Computed values

With rev-vdW-DF2, we obtain for MgWO4 in F-43m a calculated energy band gap of 4.8 eV. In the lab, MgWO4 (wolframite, monoclinic, P2/c) shows a band gap of 4.06 eV.